| Formula | Symmetry | System | Functional | Remark | Result | experiment |
|---|---|---|---|---|---|---|
| TiZn2Sn | P4/mmm | - | DFT-HSE06 | - | elastic constant C13 53.78 GPa; elastic constant C33 177.0 GPa; elastic constant C44 61.52 GPa; Poisson's ratio (Hill average) 0.246; longitudinal speed of sound in a polycrystal 5.010 km/s; transverse speed of sound in a polycrystal 2.909 km/s | - |
| barium digermanate (BaGe2O5) | C2/c | - | DFT-HSE06 | - | theoretical band gap 4.02 eV | - |
| B2 rhodium aluminide | - | - | SCAN | - | volume 13.0 Å³ per atom | - |
| ordered Sn0.5Ge0.5 | P-3m1 | at a pressure of 2 GPa | GFN1-xTB (tight binding) | without LO-TO splitting | highest zone-center phonon frequency 238 cm⁻¹ | - |
| InCu2SiS4 | I-42m | - | DFT (LDA) | - | density of states within about 0.2 eV of the Fermi level 0.237 states/eV per atom | - |
| Y3Ir2Cu | P4/mmm | - | DFT-PBEsol | - | resistivity at 300 K 15.5 μΩ cm | - |
| GeN | Pnnm | - | DFT-HSE06 | - | theoretical smallest direct gap 2.097 eV | - |
| Ag3NbS2TeSe | Cm | - | DFT-PBEsol | - | longitudinal speed of sound in a polycrystal 2.987 km/s; transverse speed of sound in a polycrystal 1.636 km/s; elastic Debye temperature 179.8 K | - |
| ZrMn2O6 | P-31m | at a pressure of 5 GPa | PBEsol+DMFT | not the ground state | theoretical band gap 2.50 eV | - |
| RbNa2H3 | Immm | - | DFT (LDA) | without LO-TO splitting | highest zone-center phonon frequency 942 cm⁻¹ | - |
| hafnium germanate (HfGeO4) | Cmmm | at a pressure of 20 GPa | SevenNet-0 (machine-learned potential) | - | volume 10.3 Å³ per atom | HfGeO4 (I41/a) at ambient pressure: volume 10.34 Å³/atom (diffraction) |
| Hg3Zn3S4Se2 | P3m1 | - | PET-MAD-S 1.6 (machine-learned potential) | - | elastic constant C44 16.84 GPa; Poisson's ratio (Hill average) 0.348; longitudinal speed of sound in a polycrystal 3.688 km/s; transverse speed of sound in a polycrystal 1.781 km/s; elastic Debye temperature 207.1 K | - |
| TiRuCN | P-3m1 | - | DFT-PBEsol | - | lowest optical phonon at the zone centre (negative if imaginary) -103.4 cm⁻¹ | - |
| CdScInO4 | Imma | - | DFT (LDA) | - | volume 13.1 Å³ per atom | - |
| metacinnabar (mercury(II) sulfide) | - | ε_[001] = +0.5%, uniaxial | DFT-r2SCAN | - | density 7.412 g/cm³; mean distance to the nearest neighbour 2.568 Å; shortest distance from Hg to its first shell of neighbours 2.568 Å; longest distance from Hg to its first shell of neighbours 2.568 Å; mean transverse strain -0.222 % | unstrained HgS (metacinnabar, F-43m): density 7.712 g/cm³ (X-ray) |
| ordered HgS0.25Se0.75 | Cm | - | vdW-DF2 | doubtful: it includes the strain energy of another functional's geometry | formation energy 0.07 eV per atom | - |
| Al3P2Sb | Cm | at the lattice parameters of Ga3P2Sb | DFT-r2SCAN | - | lowest optical phonon at the zone centre (negative if imaginary) 60.55 cm⁻¹ | - |
| Na2CoSnO4 | P2/m | - | SOGGA | - | largest spin moment on one atom 2.559 μB | - |
| Fr4Ag3AuS4 | C2/m | - | DFT-PBEsol | - | volume 34.3 Å³ per atom | - |
| yttrium vanadate (YVO4) | I4_1/amd | ε_[001] = +0.5%, uniaxial | PET-OMAD-S (machine-learned potential) | - | energy relative to the unstrained cell 0.259 meV/atom; uniaxial stress, positive in tension 1.255 GPa | - |
| ordered Ti0.5Hf0.5Si | Pmc2_1 | at the lattice parameters of TiNbSi2 | DFT-r2SCAN | - | resistivity at 300 K 17.5 μΩ cm | - |
| titanium(IV) oxide-II | Pbcn | -0.5% equibiaxial strain in (001) | DFT-r2SCAN | - | lowest optical phonon at the zone centre (negative if imaginary) 150.5 cm⁻¹; mean electronic relative permittivity 6.709; long-wavelength refractive index (mean over directions) 2.590 | unstrained TiO2 (phase not stated): refractive index 2.7 (in the visible); unstrained TiO2 (rutile, P42/mnm): electronic permittivity 7.37 (weighted mean over directions) |
| Sr4SnTe5 | I4/mmm | - | MACE-MPA-0 (machine-learned potential) | - | lowest optical phonon at the zone centre (negative if imaginary) -67.54 cm⁻¹ | - |
| SrLu2S4 | Fd-3m | - | DFT-r2SCAN | doubtful | hole mass (harmonic mean over directions) 1.071 m_e | - |
| Mn2Au3Cu | P4/mmm | - | DFT (LDA) | - | theoretical band gap 0.00 eV | - |
| Cd4STe3 | P3m1 | - | DFT-PBEsol | without LO-TO splitting | highest zone-center phonon frequency 266 cm⁻¹ | - |
| ZrAsP | P4/nmm | - | DFT-PBEsol | - | resistivity at 300 K 42.4 μΩ cm | - |
| barium bromide iodide (BaIBr) | Pnma | - | DFT-r2SCAN | - | volume 37.9 Å³ per atom | - |
| Cu3SbTe4 | I-42m | - | PET-OMAD-S (machine-learned potential) | - | elastic constant C44 23.85 GPa; Poisson's ratio (Hill average) 0.359; longitudinal speed of sound in a polycrystal 3.529 km/s; transverse speed of sound in a polycrystal 1.656 km/s; elastic Debye temperature 184.2 K | - |
| Cs2CaI3Cl | Immm | - | DFT-HSE06 | - | theoretical smallest direct gap 5.132 eV | - |
| ScAu3Al2 | P4/mmm | - | DFT (LDA) | - | formation energy -0.57 eV per atom | - |
| GaAl2P3 | I-4m2 | +1.2% uniaxial strain along [001] | SOGGA | - | volume 20.3 Å³ per atom | - |